DFT results

[PET-OMat-S (machine-learned potential)] NbSiSb (space group P4/nmm), Ga substitutional on Sb, site fraction 1/8: substitution energy = 0.22 eV
[r2SCAN] In4Ga3Te6Se (space group P-1): lattice constant a = 4.310 Å, lattice constant b = 9.476 Å, lattice constant c = 10.42 Å
[PBEsol] BeZn4Se3Te2 (space group Imm2): lowest optical phonon at the zone centre (negative if imaginary) = 44.82 cm⁻¹
[HSE12s] BeCdSe2 (space group Pmc21): calculated band gap = 2.58 eV
[HSE06] MgZrSb (space group I4/mmm) (remark: doubtful: it includes the strain energy of another functional's geometry): formation energy = -0.60 eV/atom
[PBEsol] langasite-type Ba3Ga3Si2TaO14, Zn substitutional on Ga, site fraction 1/6: net spin moment of the cell = 1 μB, largest spin moment on one atom = 0.162 μB
[PET-OMat-S (machine-learned potential)] Mg2AgPd3Zn2 (space group Fmmm): volume = 15.6 Å³/atom
[PBEsol] TiCoSi (space group P-62m), Ni substitutional on Co, site fraction 1/9: density of states within about 0.4 eV of the Fermi level = 0.714 states/eV per atom
[LDA] Ca2La3Sn3 (space group P63/mcm): density of states within about 0.4 eV of the Fermi level = 0.596 states/eV per atom
[SCAN+rVV10] ReCoSi (space group P-62m): density of states within about 0.4 eV of the Fermi level = 0.697 states/eV per atom
[MACE-MPA-0 (machine-learned potential)] TiMo5N6 (space group I4/mmm): bulk modulus = 229 GPa
[HSE06] Na2NiVF7 (space group Imma), neutral vanadium vacancy, supercell of 44 atoms (remark: not the ground state): calculated widest gap near the Fermi level = 2.344 eV, calculated gap between filled and empty levels = 2.344 eV, largest spin moment on one atom = 1.768 μB
[HLE16] CdCN2 (space group R-3m), Zr substitutional on Cd, site fraction 1/8: calculated widest gap near the Fermi level = 2.875 eV, calculated gap between filled and empty levels = 0.000 eV
[r2SCAN] NbVN2(100) slab (space group Imm2), 5.7-Å-thick slab (remark: doubtful: it includes the strain energy of another functional's geometry): surface energy = 2.96 J/m2
[GW (G0W0 from r2SCAN)] CaTa2O6 (space group C2/m), neutral Ta vacancy, supercell of 36 atoms: calculated widest gap near the Fermi level = 3.135 eV, calculated gap between filled and empty levels = 1.637 eV; vs experiment: undoped CaTa2O6 (phase not stated): band gap = 4.0 eV
[MS1] MgBeSe2(110) slab (space group I-42d), 10.0-Å-thick slab: electron affinity = 2.81 eV
[r2SCAN] Ru3Pd4 (space group C2/m): formation energy = 0.15 eV/atom
[SCAN0] MgSc2GeO6 (space group R3), Y substituting for Sc (site 1 of 2), 1 in 14: calculated widest gap near the Fermi level = 7.376 eV, calculated gap between filled and empty levels = 7.376 eV
[PBEsol] Sc3Mo4 (space group I4/mmm), (001) surface, 12.6 Å film: work function = 3.09 eV
[PET-OMAD-S (machine-learned potential)] LaHfAu2Ga2 (space group Amm2), neutral Hf-on-Ga antisite, 24-atom simulation cell, with respect to the elemental phases: formation energy = 1.70 eV
[PBE0] KAgCdSe2 (space group P-1): calculated widest gap near the Fermi level = 3.292 eV, calculated gap between filled and empty levels = 3.292 eV
[PBEsol] GdFe2 (space group Fd-3m), Al substitutional on Fe, site fraction 1/16 (remark: doubtful): net spin moment of the cell = 79.14 μB
[HSE12] Au4Ag5In (space group C2/m), (100) surface, 7.2 Å film: calculated band gap = 0.00 eV
[CAM-B3LYP] AgNCO (space group Cmcm), Cu substituting for Ag, 25% Cu: calculated widest gap near the Fermi level = 6.366 eV, calculated gap between filled and empty levels = 6.366 eV; vs experiment: undoped AgNCO (Cmcm): optical gap = 4.0 eV (optical)
[HSE06] ZnIn2Se4, sheet (remark: doubtful): calculated widest gap near the Fermi level = 0.346 eV
[EAM (force field)] TiTaAl(10-10) slab (space group P63/mmc), 3.9-Å-thick slab: surface energy = 1.27 J/m2
[r2SCAN] Sc5Zn4Al(101) slab (space group P4/mmm), 9.7-Å-thick slab: mean distance to the nearest neighbour = 2.832 Å, distance between the film's outermost nuclei = 9.112 Å, shortest distance between two atoms = 2.767 Å
[r2SCAN] MoVSe2Te2 (space group Pm), sheet, 2 layers (remark: doubtful): work function = 5.24 eV
[AM05] LaPdCuSn2(010) slab (space group P21/m), 11.1-Å-thick slab: work function = 3.69 eV
[HSE06] Ti4As3 (space group I-43d), neutral As-on-Ti antisite, As-rich limit, 28-atom supercell (remark: doubtful: it includes the strain energy of another functional's geometry): formation energy = 0.76 eV
[PBEsol] EuSnF7(001) slab (space group P21), 8.1-Å-thick slab: largest spin moment on one atom = 5.878 μB
[PET-OMat-S (machine-learned potential)] Ti2MoAl8Ni (space group P3m1): bulk modulus = 120 GPa